According to r²SCAN+rVV10, Sc2CCl2 [R3m] has a V/N of 18.2 A^3/atom. According to r2SCAN, YLuK2O4 [P2/m] has a V/N of 15.6 A^3/atom. According to r2SCAN, InCu2Ac2 [P4/mbm] has a V/N of 26.9 A^3/atom. At the r2SCAN level, TaNi6Sn [P4/mmm] shows a V/N of 12.3 A^3/atom. At the rev-vdW-DF2 level, CuLi3O2 [Ibam] shows a V/N of 9.3 A^3/atom. At the r²SCAN+rVV10 level, WRaS4 [I-4] shows a V/N of 26.7 A^3/atom. According to r2SCAN, NdMg2Rh [Cmcm] has a V/N of 22.3 A^3/atom. According to r²SCAN+rVV10, Ru3NaKAs3 [P4mm] has a V/N of 20.1 A^3/atom. According to r2SCAN, Pt2IrCa3Sr3 [P-6] has a V/N of 27.5 A^3/atom. According to r2SCAN, In4Ir4Sc [R-3m] has a V/N of 18.2 A^3/atom. Experimentally, TlMg (Pm-3m) has a volume of 23.88 Å³/atom (diffraction). At the r2SCAN level, TlMg [R-3m] (spin-paired calculation) shows a V/N of 25.3 A^3/atom. At the r2SCAN level, LiReAl [P4/nmm] shows a V/N of 15.2 A^3/atom. According to r2SCAN, AcCaSi [P63/mmc] has a V/N of 29.6 A^3/atom. At the r2SCAN level, PdRhSi2 [P21/m] shows a V/N of 14.3 A^3/atom. According to r2SCAN, NiNdSb [P4/nmm] has a V/N of 22.5 A^3/atom. As measured, Li2MoO4 (R-3) has a volume of 13.49 Å³/atom (150 K, diffraction). According to PBEsol, Li2MoO4 [P21/c] has a V/N of 13.2 A^3/atom. At the r2SCAN level, SmCo2Si2 [I4/mmm] shows a V/N of 14.9 A^3/atom. According to r2SCAN, MoW3C4 [P-6m2] has a V/N of 10.4 A^3/atom. At the r2SCAN level, NbBrCl [F-43m] shows a V/N of 22.2 A^3/atom. According to r²SCAN+rVV10, Y2O2Te (yttrium oxytelluride) [I4/mmm] has a V/N of 18.9 A^3/atom. According to r2SCAN, Mg2Cu2ZnGe [C2/m] has a V/N of 15.2 A^3/atom. Experiment gives Cu2CsCl3 (Cmcm) a volume of 26.35 Å³/atom (diffraction). According to r2SCAN, Cu2CsCl3 [Cmcm] has a V/N of 26.5 A^3/atom. In the lab, RhHf (Pm-3m) shows a volume of 16.80 Å³/atom (diffraction). At the r²SCAN+rVV10 level, CsCl-type RhHf (spin-paired calculation) shows a V/N of 17.0 A^3/atom. In experiments on ZrO (Fm-3m), the volume is 12.33 Å³/atom (diffraction). According to PBE, cubic zirconium monoxide has a V/N of 12.1 A^3/atom.